First-principles data

AgPbBiCl6 [P-31c] / r2SCAN+rVV10 / splitting of the top two valence bands: 0.04 eV
Hf2S3 [Cc] / DFT (r2SCAN) / Hf 5d contribution to N(EF) in states per eV per Hf atom: 0.84 / S 3p contribution to N(EF) in states per eV per S atom: 0.099
Mg2In2Se4S [P-3m1] / r2SCAN+rVV10 / electron density-of-states effective mass: 0.16 m_0 / effective density of states at the conduction band edge at 300 K: 1.7e+18 cm^-3 / energy separation between the two lowest conduction bands: 0.96 eV / mh*: 1.9 m_0 / hole DOS effective mass: 3.9 m_0 / Nv at 300 K: 1.9e+20 cm^-3
Ba6O5F [C2/m] / DFT (r2SCAN) / interband contribution to ε2 at 0.5 eV: 0.72 / interband contribution to ε2 at 0.75 eV: 0.24 / interband contribution to ε2 at 1 eV: 0.14 / interband contribution to ε2 at 1.25 eV: 0.09 / interband contribution to ε2 at 1.5 eV: 0.07 / interband contribution to ε2 at 2 eV: 0.08
Sc3GaAl2 [P4/mmm] / DFT (r2SCAN) / B0: 82 GPa
Ba2Bi3 [Pnna] / r2SCAN+rVV10 / V/N: 39.2 Å3/atom; vs expt.: Ba2Bi3 (Immm): volume = 38.43 Å³/atom (293 K, diffraction)
CaCuAs2O7 [P21/c] / DFT (r2SCAN) / elastic constant C46: -14.7 GPa
Fe14CoRu [Cmmm] / r2SCAN+SOC / anisotropy constant K: 0.36 MJ/m³ / magnetocrystalline energy: 0.028 meV per magnetic atom / anisotropy field: 0.36 T / magnetic hardness parameter √(K/(μ₀M_s²)): 0.27 / theoretical maximum energy product: 608 kJ/m³ / spin magnetization μ₀M: 2.47 T
Sc2AgAuSn2 [Pm] / DFT (r2SCAN) / average Bader charge of Sc: 1.61 e / average Bader charge of Ag: -1.13 e / average Bader charge of Au: -1.63 e / average Bader charge of Sn: -0.23 e
Ba2BiGaO6 [R-3m] / DFT (r2SCAN) / ΔEf: -2.13 eV atom⁻¹
Pd9Sn2Sb [P4/mmm] / DFT (r2SCAN) / Vzz(Sb): 1.96 ×10²¹ V/m² / asymmetry parameter η of the Sb EFG tensor: 0.00 / abs(CQ) for Sb: 25.8 MHz / highest nuclear quadrupole resonance frequency of antimony: 7.74 MHz
ScZr3Ru4 [Pmmm] / DFT (r2SCAN) / electronic density of states at the Fermi level N(EF): 0.25 per eV per atom
PbCuScSe3 [Cmcm] / DFT (r2SCAN) / electron effective mass m*: 0.65 m_0
ScZrAl2 [Pmmm] / DFT (r2SCAN) / average Bader charge of Sc: 1.25 e / average Bader charge of Zr: 0.73 e / average Bader charge of Al: -0.99 e
potassium pyrosulfate [C2/c] / DFT (r2SCAN) / B0: 27 GPa
MoCr4 [I4/m] / DFT (r2SCAN) / ΔEf: 0.10 eV atom⁻¹
TiSbO3Cl [C2/m] / r2SCAN+rVV10 shifted to the HSE06 gap / static refractive index n(0): 2.35 / ε_inf: 5.51 / real refractive index (589 nm): 2.49 / long-wavelength Δn: 0.281 / Δn at 589 nm: 0.343 / Abbe number (νd): 11
Y2Cr2C3 [C2/m] / DFT (r2SCAN) (remark: metallic, and in good metals electrons carry most of the heat) / Pugh's ratio B/G: 1.98 / longitudinal acoustic velocity: 6.79 km/s / speed of sound (transverse waves): 3.73 km/s / average sound speed v_avg: 4.16 km/s / Debye temperature: 520 K / minimal lattice thermal conductivity (k_min): 1.4 W/(m·K)
YSc4Zr [Amm2] / DFT (r2SCAN) / nearest-neighbour Sc–Sc distance: 3.21 Å / shortest Sc–Zr bond length: 3.23 Å / shortest Y–Sc bond length: 3.32 Å
Cs7NbIn3As5 [P-1] / r2SCAN+rVV10 / splitting of the top two valence bands: 0.01 eV
FeInCrF6 [C2] / hybrid DFT (HSE06) / computed minimum direct band gap: 3.93 eV
CuScSe2 [P2/m] / hybrid DFT (HSE06) / computed minimum direct band gap: 1.71 eV / computed band gap with SOC: 1.17 eV
KAsP2S6 [P21] / r2SCAN+rVV10 / electron density-of-states effective mass: 2.9 m_0 / effective density of states at the conduction band edge at 300 K: 1.2e+20 cm^-3 / energy separation between the two lowest conduction bands: 0.19 eV / mh*: 2.9 m_0 / hole DOS effective mass: 4.6 m_0 / Nv at 300 K: 2.5e+20 cm^-3
CsRb2LaF6 [C2/m] / DFT (r2SCAN) / shortest La–F bond length: 2.33 Å / shortest Rb–F bond length: 2.76 Å / shortest Cs–F bond length: 2.90 Å
Fe5Te4 [C2/m] / DFT (r2SCAN) / iron 3d occupation number per atom: 6.7 / iron 3d band centre (filled states only, Fermi level at zero): -2.76 eV / tellurium 5s occupation number per atom: 1.9 / tellurium 5s band centre (filled states only, Fermi level at zero): -11.74 eV / tellurium 5p occupation number per atom: 4.5 / tellurium 5p band centre (filled states only, Fermi level at zero): -3.45 eV
Ni3GaB [P63/mmc] / DFT (r2SCAN) / reflectivity for light of wavelength 450 nm: 39 % / reflectivity for light of wavelength 550 nm: 43 % / reflectivity for light of wavelength 633 nm: 47 % / reflectivity for light of wavelength 650 nm: 49 %
C6H7NO3S [P21/c] / r2SCAN+rVV10 / nitrogen 2p occupation number per atom: 4.0 / barycentre of the filled part of the N 2p band referenced to the valence band edge Ev: -7.28 eV / sulfur 3p occupation number per atom: 1.5 / barycentre of the filled part of the S 3p band referenced to the valence band edge Ev: -6.29 eV
Li4NpS5 [I4/m] / DFT (r2SCAN) / electron density-of-states effective mass: 3.3 m_0 / effective density of states at the conduction band edge at 300 K: 1.5e+20 cm^-3 / ΔE to next CB (same spin): 0.07 eV / mh*: 2.3 m_0 / hole DOS effective mass: 8.0 m_0 / Nv at 300 K: 5.7e+20 cm^-3
BaPd2Ga [R-3m] / DFT (r2SCAN) (remark: metallic, and in good metals electrons carry most of the heat) / Wiedemann–Franz electronic thermal conductivity at 300 K: 28 W/(m·K) / Pugh's ratio B/G: 3.04 / longitudinal acoustic velocity: 3.40 km/s / speed of sound (transverse waves): 1.63 km/s / average sound speed v_avg: 1.83 km/s / Debye temperature: 190 K / minimal lattice thermal conductivity (k_min): 0.45 W/(m·K)
AlBr3·6H2O [R-3c] / r2SCAN+rVV10 / shortest O–H bond length: 0.99 Å / shortest Al–O bond length: 1.88 Å / shortest H–Br bond length: 2.16 Å
SrCuNpS3 [Cmcm] / DFT (r2SCAN) / average Bader charge of Sr: 1.56 e / average Bader charge of Cu: 0.39 e / average Bader charge of Np: 1.83 e / average Bader charge of S: -1.26 e
Bi6AuO12 [R-3] / DFT (r2SCAN) / resistivity–mean free path product along the worst axis: 87.8 ×10⁻¹⁶ Ω m² / transport spin polarization: -90 %